Formula; Space group; Case; Functional; Remark; Result; expt.
hexagonal Hf3Co2In3; P-62m; -; r2SCAN; -; "maximum local magnetic moment 1.21 μB; net magnetization 0.00 T; magnitude of the spin polarisation P at the Fermi energy 0.00 %; ferromagnetic stabilization energy relative to the lowest competing magnetic order -78 meV per magnetic atom"; -
orthorhombic Sr2Ga3Sn; Fmmm; -; r2SCAN; -; B_0 46 GPa; -
gamma′-GaSe; -; -; HSE06+D3; -; volume 24 A^3/atom; GaSe (P63/mmc): volume 24.13 Å³/atom (diffraction)
Ni2TaAl; Fm-3m; (211) surface, no spin; r2SCAN; -; workfunction 4.2 eV; -
tetragonal LaMn2Si2; I4/mmm; -; Meep, on r2SCAN; -; "image contrast of the mask's dense lines 94.0 %; mask's best-focus shift between two pitches 7.6 nm"; -
rhombohedral K4CdAs2 (0001); R-3m; -; r2SCAN; -; IP 2.7 eV; -
tetragonal SrBiMn2O6 (110); I4mm; -; r2SCAN+rVV10; -; E_surf 1.2 J/m²; -
kotulskite (PdTe); P6_3/mmc; -; PBEsol; -; B_0 117 GPa; -
orthorhombic Tb3FeB7; Cmcm; -; r2SCAN; -; "mass density 8.02 g/cm3; E_compound − E_competing phases 12 meV/atom; D(E_F) 0.18 per eV per atom"; -
trigonal Dy2ZrN3; P-3m1; -; r2SCAN; -; volume 14 A^3/atom; -
rhombohedral Sc2InS; R-3m; -; r2SCAN; -; "λ × mean-squared phonon energy from r2SCAN (SOC correction included, if any) 147 meV²; logarithmic average phonon frequency ω_log 14.4 meV"; -
BiRhS; P213; -; HSE06; -; calculated electronic band gap 0.9 eV; -
rhombohedral CdInSbS; R3m; -; r2SCAN+rVV10; -; volume 30 A^3/atom; -
rhombohedral Bi8Te3; R-3m; -; r2SCAN+rVV10; -; volume 35 A^3/atom; -
tetragonal YZnAsO; P4/nmm; -; r2SCAN+rVV10; -; "mass density 6.00 g/cm3; E_compound − E_competing phases -39 meV/atom; cohesive energy 5.05 eV per atom"; -
ThMn4Al8; I4/mmm; -; r2SCAN; -; "middle principal plasma frequency normalised by the highest 0.93; planar-surface α_s 40 %; visible light transmittance of a film 200 nm thick 0.00 %; Q_LSP (−ε′/ε″) at 555 nm 0.00; optical reflectivity at a wavelength of 555 nm 54 %; difference in %R between polarizations (λ = 555 nm) 2 points"; -
Y2Sc3Rh2; C2/m; -; r2SCAN; -; "mass density 5.34 g/cm3; E_compound − E_competing phases 27 meV/atom; D(E_F) 0.98 per eV per atom"; -
Ti6TaRh5; Immm; -; r2SCAN; -; formation enthalpy -0.7 eV per atom; -
MgHgO2; R-3m; temperature: 300, mass of: Hg, mass: 24.3; Boltzmann equation in r2SCAN, with Hg's mass set to 24.3; -; "relative coherence contribution to the lattice thermal conductivity at 300 K (BTE, r2SCAN, one element's mass changed) 0.82 %; four-phonon scattering fraction for heat-carrying modes at 300 K from the Boltzmann transport equation with r2SCAN and an altered atomic mass for one element 9.1 %; mean free path Λ_50 at which the normalized cumulative κ_lat reaches 0.5 (r²SCAN BTE, one element's mass modified, T = 300 K) 27.6 nm; κ_L along a at 300 K (BTE, r2SCAN, one element's mass modified) 24.44 W/(m·K); κ_L along b at 300 K (r2SCAN, phonon BTE, modified mass for one element) 24.44 W/(m·K); c-axis lattice thermal conductivity at 300 K from the Boltzmann transport equation in r2SCAN with the atomic mass of one element altered 42.28 W/(m·K)"; -
tetragonal Ta4SiB (332); P4/mcc; -; r2SCAN; -; workfunction 4.4 eV; -
wolframite-type MgWO4; -; -; r2SCAN+U; -; volume 11 A^3/atom; volume 10.98 Å³/atom (diffraction)
ferroelectric LiTaO3; -; gap: HSE06, wavelength: 589, thickness: 500; an independent-particle absorption spectrum (r2SCAN, shifted to HSE06's gap); -; "calculated absorption onset relative to the band gap 0.05 eV; refractive index at a wavelength of 589 nm 2.12; birefringence at 589 nm 0.023"; refractive index 2.1834 (single crystal, at 600 nm), size of the birefringence 0.006 (single crystal, at 589 nm)
VTe2; P-6m2; -; r2SCAN+rVV10; the magnetic order is undecided; "maximum local magnetic moment 1.26 μB; net magnetization 0.00 T; magnitude of the spin polarisation P at the Fermi energy 4 %; ferromagnetic stabilization energy relative to the lowest competing magnetic order -4 meV per magnetic atom"; -
Mg4Te3Se; Pmn21; -; an optimally tuned hybrid (PBE-based, with a spin-orbit correction); -; offset of the lowest direct gap above the band gap, calculated with the optimally tuned hybrid 0.00 eV; -